| compound | symmetry | case | functional | remark | result | measured |
|---|---|---|---|---|---|---|
| trigonal Nb$_{2}$Mo$_{2}$S$_{7}$Se | #156 | - | rev-vdW-DF2 | - | DOS within ~0.4 eV of E$_{F}$ 0.383 states/eV per atom | - |
| ZrTiGe | P-62m | at 5 GPa | DFT (PBEsol) | - | cell volume per atom 17.5 Å^3/atom | - |
| tetragonal V$_{3}$Ru$_{2}$ | #123 | - | SevenNet-0 (machine-learned potential) | - | lowest zone-center optical phonon frequency (negative if imaginary) 54.80 cm-1 | - |
| triclinic CuV$_{2}$O$_{6}$ | #2 | - | LC-ωPBE | doubtful: the cell's symmetry or starting geometry may have kept it from a lower structure | computed E$_{gap}$ 8.46 eV | - |
| orthorhombic ordered Al$_{2}$Te$_{0.75}$Se$_{0.25}$ | #38 | - | mBEEF | doubtful: it includes the strain energy of another functional's geometry | ΔE$_{f}$ 0.03 eV per atom | - |
| orthorhombic CaPbSn$_{2}$O$_{6}$ | #25 | - | hybrid DFT (HSE06) | - | computed E$_{g}$ (direct) 3.916 eV | - |
| tetragonal Ta$_{4}$FeP | #124 | - | SCAN | - | DOS within ~0.4 eV of E$_{F}$ 0.749 states/eV per atom | - |
| Zr2Nb4Mo2Si3Ge | C2 | - | DFT (r2SCAN) | - | average of the 15 shortest interatomic distances from the Nb site 3.058 angstrom | - |
| tetragonal V$_{2}$Pd$_{3}$ | #139 | +3% uniaxial strain along [110], other dimensions held | DFT (r2SCAN) | - | DOS within ~0.2 eV of E$_{F}$ 0.998 states/eV per atom; total energy per atom referenced to zero strain 9.419 meV per atom; σ (uniaxial, tension positive) 7.232 GPa | - |
| ilmenite-type ZnTiO$_{3}$ | #148 | - | WC | - | ΔE$_{f}$ -2.59 eV per atom | formation enthalpy -309.1 kcal/mol (298 K) |
| orthorhombic Co$_{4}$RhNiAl$_{6}$ | #44 | +1% uniaxial strain along [001] | DFT (PBEsol) | - | cell volume per atom 11.7 Å^3/atom | - |
| cubic ScRu$_{2}$ | #227 | - | DFT (PBEsol) | - | isotropic Poisson ratio (VRH) 0.397; longitudinal wave speed c$_{L}$ in a polycrystal 5.596 km/s; S-wave velocity of the polycrystalline material 2.317 km/s; Θ$_{D}$ (elastic) 310.6 K | - |
| In2CAt2 | P-3m1 | - | HSE06+D3(BJ) | - | computed E$_{gap}$ 0.00 eV | - |
| dry ice (CO$_{2}$) | - | at 4 GPa | HSE06+D3 | without LO-TO splitting | highest-frequency Γ mode without LO–TO splitting 2478 cm-1 | CO2 (alpha-CO2 (cubic), Pa-3): highest zone-centre phonon 2344 cm⁻¹ (film, 65 K, infrared transmission spectroscopy) |
| monoclinic ScTaFeGe$_{2}$ | #12 | - | HSE03 | - | computed E$_{gap}$ 0.00 eV | - |
| monoclinic C$_{7}$H$_{3}$F$_{2}$Bi | #11 | - | r2SCAN+D3(BJ) | - | ΔE$_{f}$ -0.12 eV per atom | - |
| tetragonal ordered Cu$_{2}$Te$_{0.5}$Se$_{2.5}$ | #87 | - | BEEF-vdW | - | reflectance at 589 nm 64.64 %; index of refraction at 589 nm 2.512; imaginary part of the refractive index at 589 nm 4.010; index of refraction at 193 nm 1.263; imaginary part of the refractive index at 193 nm 1.454 | - |
| monoclinic WSeS | #12 | - | HSE06+D3 | - | computed E$_{gap}$ 1.48 eV | WSeS (P3m1): optical gap 1.84 eV (film, 1 layer, photoluminescence band centre) |
| monoclinic Pb$_{4}$Te$_{2}$SSe | #8 | - | DFT (PBEsol) | - | average of the 4 shortest interatomic distances from the Pb site 3.025 angstrom | - |
| orthorhombic Cu$_{2}$ZnSnS$_{4}$ | #40 | +0.8% uniaxial strain along [100] | DFT (r2SCAN) | - | reflectance at 589 nm 22.59 %; index of refraction at 589 nm 2.649; imaginary part of the refractive index at 589 nm 0.610; index of refraction at 193 nm 2.481; imaginary part of the refractive index at 193 nm 1.708 | unstrained Cu2ZnSnS4 (I-4): refractive index 2.715 (at 400 nm, 300 K, spectroscopic ellipsometry) |
| Hf2CoCu3Al2 | P3m1 | - | r2SCAN+rVV10 | - | cell volume per atom 14.6 Å^3/atom | - |
| rhombohedral In$_{7}$P$_{2}$As$_{3}$Sb$_{2}$ | #160 | - | PET-OMat-S (machine-learned potential) | - | cell volume per atom 30.6 Å^3/atom | - |
| tetragonal PdTl$_{2}$Br$_{4}$Cl$_{2}$ | #139 | - | TPSSh | - | computed E$_{g}$ (direct) 1.162 eV | - |
| orthorhombic In$_{3}$GaN$_{3}$Sb | #38 | - | DFT (r2SCAN) | - | bulk modulus B$_{0}$ 90 GPa | - |
| rhombohedral ordered Hg$_{0.5}$Mg$_{0.5}$Te | #160 | - | vdW-DF | - | cell volume per atom 37.3 Å^3/atom | - |
| monoclinic Sb$_{2}$AsS$_{2}$ | #12 | - | DFT (r2SCAN) | - | computed E$_{gap}$ 0.38 eV | - |
| orthorhombic In$_{2}$BiSe | #74 | - | hybrid DFT (HSE06) | - | DOS within ~0.4 eV of E$_{F}$ 0.359 states/eV per atom | - |
| monoclinic SnMoTe$_{4}$ | #8 | - | SCAN+rVV10 | - | computed E$_{gap}$ 0.00 eV | - |
| trigonal Cd$_{3}$Hg$_{2}$ZnSe$_{6}$ | #156 | on the lattice of Cd3Hg2ZnS6 | Stillinger-Weber (force field) | - | elastic stiffness c44 26.59 GPa; isotropic Poisson ratio (VRH) 0.338; longitudinal wave speed c$_{L}$ in a polycrystal 3.971 km/s; S-wave velocity of the polycrystalline material 1.967 km/s; Θ$_{D}$ (elastic) 227.9 K | - |
| K2ZrTaO6 | Fm-3m | +1.5% biaxial strain in the (001) plane | DFT (PBEsol) | - | DOS within ~0.2 eV of E$_{F}$ 0.529 states/eV per atom; total energy per atom referenced to zero strain 7.003 meV per atom; mean in-plane stress σ$_{∥}$ (positive = tensile) 5.631 GPa | - |
| FeCoPt5 | R3m | - | DFT (PBEsol) | - | ΔE$_{f}$ -0.08 eV per atom | - |
| tetragonal Zr$_{4}$PtIn$_{3}$ | #123 | - | r2SCAN+SOC | - | cell volume per atom 21.0 Å^3/atom | - |